First-principles data

[SevenNet-l3i5 (machine-learned potential)] tetragonal CoIr2NiAl4 [I4mm] (remark: doubtful: it relaxed to a cell whose proportions differ from the given one's by over 8%; without LO-TO splitting): maximum zone-center phonon frequency (no LO-TO splitting) = 369 cm⁻¹
[SevenNet-l3i5 (machine-learned potential)] orthorhombic ordered W0.5Mo0.5N [Pmm2], +0.75% strain applied along the [010] axis (remark: without LO-TO splitting): maximum zone-center phonon frequency (no LO-TO splitting) = 522 cm⁻¹
[MACE-MPA-0+D3(BJ) (machine-learned potential)] trigonal Cd2HgZn3Se6 [P3m1] (remark: without LO-TO splitting): maximum zone-center phonon frequency (no LO-TO splitting) = 224 cm⁻¹
[PBE+D3(BJ)] coccinite (HgI2), under biaxial strain of +2.4% in the (001) plane, other dimensions fixed (remark: without LO-TO splitting): maximum zone-center phonon frequency (no LO-TO splitting) = 124 cm⁻¹ [measured: unstrained HgI2 (red, P42/nmc): highest zone-centre phonon = 144 cm⁻¹ (single crystal, B1g mode; some weaker modes not observed, Raman)]
[PBE] BSb, two-dimensional (2D) nanosheet (remark: without LO-TO splitting): maximum zone-center phonon frequency (no LO-TO splitting) = 707 cm⁻¹
[LDA] rock-salt HgTe [Fm-3m] (remark: without LO-TO splitting): maximum zone-center phonon frequency (no LO-TO splitting) = 96 cm⁻¹ [measured: HgTe (zinc blende, F-43m): highest zone-centre phonon = 116 cm⁻¹ (film, 1.5 K, resonant Raman scattering)]
[SevenNet-l3i5 (machine-learned potential)] Hg2Zn5S6Se [R3m] (remark: without LO-TO splitting): maximum zone-center phonon frequency (no LO-TO splitting) = 316 cm⁻¹
[PET-OMat-S+D3(BJ) (machine-learned potential)] wurtzite ZnO [P6_3mc], -1.5% strain applied along the [11-20] axis (remark: without LO-TO splitting): maximum zone-center phonon frequency (no LO-TO splitting) = 533 cm⁻¹ [measured: ZnO (P63mc): highest zone-centre phonon = 552 cm⁻¹ (the silent B1 mode, at 10 K, by inelastic neutron scattering, on a single crystal)]
[PBE+D3(BJ)] hexagonal WSeTe [P-6m2], (0001)-plane biaxial strain: +0.75% (remark: without LO-TO splitting): maximum zone-center phonon frequency (no LO-TO splitting) = 290 cm⁻¹
[PET-OMat-S+D3(BJ) (machine-learned potential)] wurtzite ZnS [P6_3mc], +1.5% strain applied along the [0001] axis (remark: without LO-TO splitting): maximum zone-center phonon frequency (no LO-TO splitting) = 329 cm⁻¹ [measured: unstrained ZnS (F-43m): highest zone-centre phonon = 277 cm⁻¹ (Raman scattering at room temperature)]
[MACE-MPA-0 (machine-learned potential)] rhombohedral ordered In0.4Ga0.6Sb [R3m] (remark: without LO-TO splitting): maximum zone-center phonon frequency (no LO-TO splitting) = 195 cm⁻¹
[EAM (force field)] orthorhombic ordered W0.5Mo0.5 [Cmmm], (001)-plane biaxial strain: -1.5% (remark: without LO-TO splitting): maximum zone-center phonon frequency (no LO-TO splitting) = 267 cm⁻¹
[PET-OMat-S (machine-learned potential)] monoclinic TiNb4CN4 [C2/m] (remark: without LO-TO splitting): maximum zone-center phonon frequency (no LO-TO splitting) = 706 cm⁻¹
[MACE-MPA-0+D3(BJ) (machine-learned potential)] hexagonal WMoS2Te2 [P-6m2], +2.25% shear deformation between [11-20] and [0001] (remark: without LO-TO splitting): maximum zone-center phonon frequency (no LO-TO splitting) = 404 cm⁻¹
[MACE-MPA-0 (machine-learned potential)] rhombohedral In2AlGaSbAs3 [R3m] (remark: without LO-TO splitting): maximum zone-center phonon frequency (no LO-TO splitting) = 342 cm⁻¹
[PET-OMat-S (machine-learned potential)] orthorhombic ordered Ta0.5Nb0.5As [Imm2], (001)-plane biaxial strain: -0.5% (remark: without LO-TO splitting): maximum zone-center phonon frequency (no LO-TO splitting) = 274 cm⁻¹
[PBE] hexagonal Pt2Cu3 [P6_3/mmc] (remark: without LO-TO splitting): maximum zone-center phonon frequency (no LO-TO splitting) = 207 cm⁻¹
[PBEsol] trigonal ordered Sn0.25Ge0.75 [P-3m1] (remark: without LO-TO splitting): maximum zone-center phonon frequency (no LO-TO splitting) = 270 cm⁻¹
[PET-MAD-S 1.6+D3(BJ) (machine-learned potential)] Sb2Te3 [R-3m], +1% biaxial strain in the (0001) plane, other dimensions held (remark: without LO-TO splitting): maximum zone-center phonon frequency (no LO-TO splitting) = 176 cm⁻¹ [measured: unstrained Sb2Te3 (rhombohedral, R-3m): highest zone-centre phonon = 165 cm⁻¹ (Raman spectroscopy)]
[PBEsol] monoclinic Sn2GeSiO8 [C2] (remark: without LO-TO splitting): maximum zone-center phonon frequency (no LO-TO splitting) = 990 cm⁻¹
[PW91] rock-salt KCl [Fm-3m], under 8 GPa pressure (remark: without LO-TO splitting): maximum zone-center phonon frequency (no LO-TO splitting) = 221 cm⁻¹ [measured: KCl (Fm-3m) at ambient pressure: highest zone-centre phonon = 145.4 cm⁻¹]
[PET-OMat-S (machine-learned potential)] tetragonal Mg2PdZn [P4/mmm], +0.5% strain applied along the [001] axis (remark: without LO-TO splitting): maximum zone-center phonon frequency (no LO-TO splitting) = 274 cm⁻¹
[MACE-MPA-0 (machine-learned potential)] trigonal HfW5N6 [P-31m] (remark: without LO-TO splitting): maximum zone-center phonon frequency (no LO-TO splitting) = 601 cm⁻¹
[PET-MAD-S 1.6 (machine-learned potential)] orthorhombic Ta2CSi [Pmmn] (remark: without LO-TO splitting): maximum zone-center phonon frequency (no LO-TO splitting) = 719 cm⁻¹